First-principles data

CaLi4P2 [Cmmm] by r²SCAN+D3(BJ) => a-axis length 4.016 Å, cell length c 4.026 Å, theoretical density 1.778 g cm⁻³, mean NN distance 2.490 Å
RuCoNiSi6 [Imm2], at 6 GPa by r2SCAN meta-GGA => a-axis length 3.738 Å, lattice constant b 5.513 Å, cell length c 11.35 Å, theoretical density 5.497 g cm⁻³, mean NN distance 2.297 Å, minimum first-shell distance around Si 2.279 Å
Mo2Cr2C3 [C2/m], +0.75% uniaxial strain along [010] by r2SCAN meta-GGA => a-axis length 10.04 Å, lattice constant b 3.046 Å, cell length c 5.076 Å, theoretical density 7.412 g cm⁻³, mean NN distance 1.997 Å, minimum first-shell distance around C 1.953 Å
Pb₅CdSe₆ [P3̄m1], under an applied pressure of 2 GPa by HSE06 hybrid DFT => a-axis length 4.258 Å, cell length c 20.83 Å, theoretical density 8.239 g cm⁻³, mean NN distance 2.994 Å, average Se-site bond length (6 nearest neighbors) 3.011 Å
rock-salt YN [Fm-3m] by HSE06 hybrid DFT => a-axis length 4.882 Å, theoretical density 5.876 g cm⁻³, mean NN distance 2.441 Å, minimum first-shell distance around Y 2.441 Å, distance from yttrium to the furthest atom in its first coordination sphere 2.441 Å; vs experiment: a = 4.88 Å (X-ray diffraction), density 5.87 g/cm³ (cubic)
Ti₄NbMo₃Fe₄ [P2/m], under an applied pressure of 8 GPa by r2SCAN meta-GGA => a-axis length 5.079 Å, lattice constant b 5.075 Å, cell length c 6.553 Å, theoretical density 7.822 g cm⁻³, mean NN distance 2.518 Å, minimum first-shell distance around Fe 2.412 Å
MoTe2 [P-6m2] by r²SCAN+rVV10 => a-axis length 3.545 Å, cell length c 22.05 Å, theoretical density 7.289 g cm⁻³, mean NN distance 2.724 Å; vs experiment: MoTe2 (hexagonal, P63/mmc): density 7.7 g/cm³ (298 K)
Mn₅Ni [P6̄2m] by r2SCAN meta-GGA => a-axis length 4.275 Å, cell length c 3.923 Å, theoretical density 8.916 g cm⁻³, mean NN distance 2.424 Å
Np₂Rh₂Sn [P4/mbm] by DFT (PBEsol) => a-axis length 7.443 Å, cell length c 3.569 Å, theoretical density 13.42 g cm⁻³, mean NN distance 2.765 Å, minimum first-shell distance around Rh 2.736 Å, distance from rhodium to the furthest atom in its first coordination sphere 2.909 Å
PbI₂, nanosheet by r2SCAN meta-GGA => a-axis length 4.626 Å, mean NN distance 3.256 Å, vertical distance between the top and bottom atoms 3.726 Å, minimum first-shell distance around Pb 3.256 Å, distance from lead to the furthest atom in its first coordination sphere 3.256 Å
V₈CrMo₃ [C2/m], ε_biax = +0.5% in the (100) plane by r2SCAN meta-GGA => a-axis length 8.701 Å, lattice constant b 6.069 Å, cell length c 6.612 Å, theoretical density 7.536 g cm⁻³, mean NN distance 2.551 Å, minimum first-shell distance around V 2.525 Å
K₂H₄FeS₂O₁₀ [P1̄] by r2SCAN meta-GGA => a-axis length 5.377 Å, lattice constant b 6.427 Å, cell length c 7.255 Å, theoretical density 2.730 g cm⁻³, mean NN distance 1.485 Å
WNi₂ [Cmcm] by r2SCAN meta-GGA => a-axis length 2.604 Å, lattice constant b 13.43 Å, cell length c 4.171 Å, theoretical density 13.71 g cm⁻³, mean NN distance 2.524 Å, minimum first-shell distance around W 2.525 Å
SrSiF₆ [R3̄] by r2SCAN meta-GGA => a-axis length 5.127 Å, cell length c 14.25 Å, theoretical density 3.527 g cm⁻³, mean NN distance 1.791 Å
C₂₈H₂₄N₂O₄S₄ [P1̄], under an applied pressure of 1.5 GPa by r²SCAN+D3(BJ) => a-axis length 4.561 Å, lattice constant b 10.71 Å, cell length c 12.32 Å, theoretical density 1.682 g cm⁻³, mean NN distance 1.201 Å, minimum first-shell distance around C 1.078 Å
β-O [R-3m] by HSE06+D3 (remark: doubtful: the pseudopotential, basis or grid may have caused an error) => a-axis length 3.431 Å, cell length c 11.25 Å, theoretical density 1.390 g cm⁻³; vs experiment: a = 3.307, c = 11.256 Å (β, rhombohedral, 28 K, hexagonal axes), density 1.495 g/cm³ (β, crystallographic)